When TaNbO5 (No. 26) is calculated with DFT-PBEsol, the atomic volume is 17 Å^3/atom.

When Ge3SSe2 (P-3m1) is calculated with MACE-MPA-0 (machine-learned potential), the atomic volume is 22 Å^3/atom.

We ran PET-OMat-S (machine-learned potential) on HgZnS2 (No. 156) (ε_biax = +2% in the (11-20) plane) and found that its atomic volume is 24 Å^3/atom.

We ran DFT-r2SCAN on Bi2SbS3 (No. 164) and found that its atomic volume is 24 Å^3/atom.

When Ti4Nb2CN (No. 164) is calculated with PET-OMat-S (machine-learned potential), the atomic volume is 14 Å^3/atom.

When SnNbGe2 (No. 115) is calculated with DFT-PBE, the atomic volume is 28 Å^3/atom.

When Cd4Se3Te (No. 156) (ε_biax = -2.4% in the (0001) plane) is calculated with PET-OMAD-S (machine-learned potential), the atomic volume is 29 Å^3/atom.

Measurements on unstrained InGaO3 (P63/mmc) find a volume of 11.42 Å³/atom (diffraction). When InGaO3 II (uniaxially strained by +1.5% along [0001]) is calculated with DFT-PBE, the atomic volume is 12 Å^3/atom.

We ran DFT (LDA) on 1T-HfS2 and found that its atomic volume is 21 Å^3/atom.

When hexagonal MnCoGe (No. 194) (ε_biax = +0.8% in the (0001) plane) is calculated with DFT-PBE, the atomic volume is 12 Å^3/atom.

We ran DFT-PBEsol on Mn2SbCl (No. 156) (remark: doubtful: the cell's symmetry or starting geometry may have kept it from a lower structure) and found that its atomic volume is 25 Å^3/atom.

When Li5Cl4Br (Immm) (-1.2% biaxial strain in the (010) plane) is calculated with DFT-PBEsol, the atomic volume is 17 Å^3/atom.

We ran DFT-PBE on AgInB4C4 (No. 10) and found that its atomic volume is 11 Å^3/atom.

When VReS4 (No. 164) (ε_biax = +1.5% in the (0001) plane) is calculated with PBE+D3(BJ), the atomic volume is 17 Å^3/atom.

We ran PET-OMAD-S (machine-learned potential) on Te2MoO9 (P-3m1) (at 3 GPa) and found that its atomic volume is 14 Å^3/atom.

When VWO5 (No. 107) is calculated with DFT-r2SCAN, the atomic volume is 16 Å^3/atom.